Simulation summary

| Compound | Space group | Theory | Volume [A^3/atom] | measured |
|---|---|---|---|---|
| Ru-Co-Al compound RuCoAl4 | R-3m | PET-OMat-S (machine-learned potential) | 16.0 | - |
| silicon(IV) oxide (SiO2) | Pna21 | PBE | 15.5 | SiO2 (P3221): volume = 12.55 Å³/atom (diffraction) |
| tantalum monophosphide (TaP) | Fdd2 | PBE | 15.9 | - |
| platinum (Pt) | - | EAM (force field) | 15.1 | volume = 15.09 Å³/atom (diffraction) |
| Cd3S3SeZn | Cm | PET-OMAD-S (machine-learned potential) | 24.1 | - |
| ordered Al0.5Ga0.5N | P-4m2 | r²SCAN+D3(BJ) | 10.8 | - |
| cesium potassium selenide (CsKSe3) | Cm | PET-OMat-S+D3(BJ) (machine-learned potential) | 33.7 | - |
| Zr2Ni2In | P4/mbm | PBE | 17.4 | - |
| Y2ScIn2N5 | Immm | MACE-MPA-0 (machine-learned potential) | 13.4 | - |
| zirconium tantalum carbide (Zr4TaC5) | I4/mmm | PBEsol | 12.3 | - |
| Ge2PbSi | R3m | PBEsol | 26.0 | - |
| yttrium tantalum niobium oxide (Y2TaNbO8) | P2 | PBE | 12.5 | - |
| CsK3SSe5 | P1 | PBEsol | 30.1 | - |
| Fe-Pt-Ni compound FePt2Ni | P4/mmm | MACE-MPA-0 (machine-learned potential) | 13.8 | - |
| cadmium indium aluminum oxide (Cd2In3AlO8) | R-3m | MACE-MPA-0 (machine-learned potential) | 13.5 | - |
| palladium platinum selenide (PdPt7Se8) | Pm | PET-OMat-S (machine-learned potential) | 20.4 | - |
| HfO10Sc3YZr | Cm | r²SCAN | 14.0 | - |
| calcium nitride bromide (Ca2NBr) | R-3m | PBEsol | 19.8 | - |
| Sn | Fm-3m | PBE | 28.0 | Sn (I41/amd): volume = 27.06 Å³/atom (298 K, diffraction) |
| Ni4GeSi3 | Pm | r²SCAN | 12.2 | - |
| Ge2Si | Pmn21 | MACE-MPA-0 (machine-learned potential) | 22.2 | - |
| niobium(IV) chloride (NbCl4) | C2/m | PBE+D3(BJ) | 24.7 | volume = 24.57 Å³/atom (diffraction) |
| Al4As3InP2 | R3m | PBEsol | 22.9 | - |
| BaPbTi2O6 | I4mm | r²SCAN+rVV10 | 12.7 | - |
| SnCuO2 | P4mm | PBE+D3(BJ) | 15.0 | - |
| chalcopyrite silver selenogallate | I-42d | PBEsol | 24.3 | volume = 24.26 Å³/atom (diffraction) |
| 2H beta-gallium monoselenide | - | PBE+D3(BJ) | 24.6 | volume = 24.24 Å³/atom (diffraction) |
| vanadium tungsten carbide (VWC) | Pmn21 | PBE | 11.8 | - |
| titanium vanadium carbide (TiVC2) | P4/mmm | PET-OMAD-S (machine-learned potential) | 9.3 | - |
| Ga5In3S4Se2Te2 | P3m1 | PET-OMAD-S+D3(BJ) (machine-learned potential) | 24.2 | - |
| As2Ga4PSb | P-42m | GFN1-xTB (tight binding) | 24.8 | - |
| In2AlPSb2 | Imm2 | PBEsol | 29.1 | - |